Simulation summary

Formula; Symmetry; Case; Theory; Remark; Result; experimental value
FeIrLiMnPt2; P4/mmm; -; r2SCAN; the magnetic order is undecided; "largest atomic moment 3.63 μB; magnetisation 0.53 T; size of the spin polarisation at Fermi level 9 %; lead of parallel spins over the best other order -119 meV per magnetic atom"; -
CoP3Si2; Imm2; (031) surface, treated as non-magnetic; PBEsol; -; surface energy 0.80 J/m²; -
CuGeIn2O6; P21/c; -; r2SCAN+rVV10; -; volume 10.8 Å³ per atom; -
magnesium fluoride (MgF2); Pn-3m; -; r2SCAN; -; volume 13.4 Å³ per atom; MgF2 (P42/mnm): volume = 10.87 Å³/atom (diffraction)
AcCoO3; C2/c; -; r2SCAN+U; -; "largest altermagnetic splitting 0.42 eV; mean altermagnetic splitting 0.101 eV; lead of the best altermagnetic order over the best other 0.0 meV per magnetic atom"; -
cobalt monosilicide (CoSi); P21/c; -; r2SCAN; -; "density 6.87 g/cm³; energy above competing phases 18 meV/atom; cohesive energy 5.14 eV/atom; states at Fermi level 0.23 per eV per atom"; CoSi (cubic, P213): density = 6.65 g/cm³
O4Sr2; C2/m; (20-1) surface; r2SCAN; -; surface energy 0.11 J/m²; -
dicopper oxide (Cu2O); Pn-3m; treated as non-magnetic; r2SCAN+rVV10; -; formation energy -0.49 eV per atom; Cu2O (Pn-3m): formation enthalpy = -169 kJ/mol, or -0.584 eV/atom (298 K)